Simulation summary

| Formula | Symmetry | Case | Method | Remark | Result | measured |
|---|---|---|---|---|---|---|
| LiH | Fm-3m | - | DFT (PBE) | - | static dielectric constant 14.7 | static permittivity 13.2 (298 K, lithium-6 isotope) |
| 2H-WSe2 | P63/mmc | +2% uniaxial strain along [1-100] | PBE+D3(BJ) | - | strain averaged over the two transverse directions -0.323 % | - |
| ZrTaGe₂ | Pmm2 | at 10 GPa | DFT (PBEsol) | - | lattice constant a 2.975 Å; unit-cell edge length b 4.275 Å; cell parameter along the c axis 5.232 Å; density 10.42 g/cm³; average nearest-neighbor distance 2.733 Å; minimum distance from Zr to its nearest neighbors 2.773 Å | - |
| W₆GaAl | Pm-3 | - | DFT (PBEsol) | - | DOS within ~0.2 eV of EF 0.394 states/eV per atom | - |
| Mg₂ZnO₃ | P-3m1 | - | AM05+U | - | theoretical minimum direct band gap 3.727 eV | - |
| Pd₃Cu | Cmmm | -1.6% biaxial strain in the (001) plane | MEAM (force field) | - | strain energy 5.038 meV/atom; average in-plane stress (tensile positive) -3.636 GPa | - |
| CdMnS₂ | Cm | +1.2% uniaxial strain along [100] | DFT (PBE) | - | atomic volume 23.7 Å3/atom | - |
| rhombohedral aluminum carbide | R-3m | +1.2% biaxial strain in the (11-20) plane | DFT (PBE) | - | reciprocal of the direction-averaged inverse hole effective mass 0.687 m0; strain energy 3.540 meV/atom; average in-plane stress (tensile positive) 4.032 GPa | - |
| γ-triphosphorus pentanitride | - | +2.4% biaxial strain in the (001) plane, other dimensions held | DFT (PBEsol) | - | average nearest-neighbor distance 1.672 Å; minimum distance from N to its nearest neighbors 1.591 Å; first-shell N bond distance (max.) 1.775 Å | - |
| Ta₂Br | C2/m | - | LAK | - | theoretical Eg 0.00 eV | - |
| Cd₂SSe | P4/nmm | - | DFT-LDA | doubtful | DOS within ~0.2 eV of EF 0.136 states/eV per atom | - |
| Cs₃BrI₂ | I4/mmm | -0.75% biaxial strain in the (001) plane | DFT (PBEsol) | - | (001) out-of-plane strain 0.158 % | - |
| Ag₂BiO₃ | Pc | - | PBE+D3(BJ) | - | theoretical Eg 0.81 eV | Ag2BiO3 (orthorhombic Pnn2): band gap 1.25 eV (ceramic, spectroscopic ellipsometry) |
| SnGe₂SiO₈ | Cmmm | - | rigid-ion Morse (force field) | without LO-TO splitting | top zone-centre optical mode 969 1/cm | - |
| CsCuH₄SO₅ | Cm | - | DFT (PBE) | - | ΔEf -1.11 eV per atom | - |
| NaZnP | P63mc | - | PET-MAD-S 1.6 (machine-learned potential) | - | atomic volume 21.9 Å3/atom | - |
| GeBi₂Ga₂Te₇ | P-3m1 | - | DFT-LDA | - | ΔEf -0.16 eV per atom | - |
| WReS₄ | P-6m2 | at 2 GPa | DFT (PBEsol) | - | DOS within ~0.2 eV of EF 0.560 states/eV per atom | - |
| β-NaFeO2-type magnesium silicon nitride | - | -1% uniaxial strain along [100] | DFT (PBE) | - | lattice constant a 5.256 Å; unit-cell edge length b 6.524 Å; cell parameter along the c axis 5.030 Å; density 3.096 g/cm³; average nearest-neighbor distance 1.833 Å; minimum distance from N to its nearest neighbors 1.745 Å | MgSiN2 (Pna21): a = 5.271, b = 6.469, c = 4.984 Å (10 K, time-of-flight neutron powder diffraction, on the paper's own axes); unstrained MgSiN2 (Pna21): density 3140 kg/m³ (ceramic, 300 K) |
| LaAl₃C₃ | P6₃/mmc | -2.4% biaxial strain in the (0001) plane | DFT (PBEsol) | - | DOS within ~0.4 eV of EF 0.218 states/eV per atom; average in-plane stress (tensile positive) -8.863 GPa | - |
| rhombohedral barium titanate | - | - | DFT-LDA | doubtful: it includes the strain energy of another functional's geometry | total-energy difference E − E_P4mm -0.15 meV/atom | - |
| hcp niobium | - | - | DFT (PBE) | - | density 8.314 g/cm³; average nearest-neighbor distance 2.862 Å; lattice constant a 2.862 Å; cell parameter along the c axis 5.231 Å; shortest Nb nearest-neighbor distance 2.862 Å | Nb (cubic, Im-3m): density 8.57 g/cm³ (298 K) |
| CoPdNi₂Ge₄ | Pm | - | DFT-LDA | - | ΔEf -0.41 eV per atom | - |
| PtPd₅Ge₂Si | Pm | +1% uniaxial strain along [100] | DFT (PBE) | - | theoretical Eg 0.00 eV | - |
| CoWP | Pnma | -1.2% biaxial strain in the (001) plane | DFT (PBE) | - | atomic volume 12.1 Å3/atom | - |
| LiAlSn₂O₆ | R3 | +2.4% biaxial strain in the (0001) plane, other dimensions held | DFT (PBE) | - | theoretical Eg 2.22 eV | - |
| CaCeCuO₄ | Aem2 | +1% biaxial strain in the (001) plane | MACE-MPA-0 (machine-learned potential) | - | strain energy 1.330 meV/atom; average in-plane stress (tensile positive) 1.629 GPa | - |
| SnGeO₄ | I4₁md | - | revPBE+D3 | - | average electron effective mass 0.15 m0 | - |
| θ-Al2O3 | C2/m | +4.5% uniaxial strain along [010] | DFT (PBE) | - | lattice constant a 11.69 Å; unit-cell edge length b 3.074 Å; cell parameter along the c axis 5.680 Å; density 3.426 g/cm³; average nearest-neighbor distance 1.806 Å; minimum distance from Al to its nearest neighbors 1.774 Å | Al2O3 (C2/m): a = 11.795, b = 2.91, c = 5.621 Å (powder, diffraction structure refinement, on the paper's own axes); unstrained Al2O3 (θ, C2/m): density 3.56 g/cm³ (293 K) |
| θ-tantalum nitride | P-6m2 | - | PW91 | - | electronic density of states at the Fermi level N(EF) 0.032 states/eV per atom | - |
| potassium chloride | - | -3.6% biaxial strain in the (001) plane | GW (G₀W₀@PBE) | - | theoretical Eg 8.02 eV | unstrained KCl (Fm-3m): band gap 8.5 eV |
| W₃NbGeSi₇ | Cm | - | PET-OMat-S (machine-learned potential) | - | VRH shear modulus G 147.0 GPa; Young's modulus (Voigt–Reuss–Hill average) 352.9 GPa; Poisson's ratio (Voigt–Reuss–Hill average) 0.201; isotropic aggregate VP 6.631 km/s; transverse acoustic velocity vT in polycrystalline form 4.058 km/s; θD from the mean sound velocity 551.2 K | - |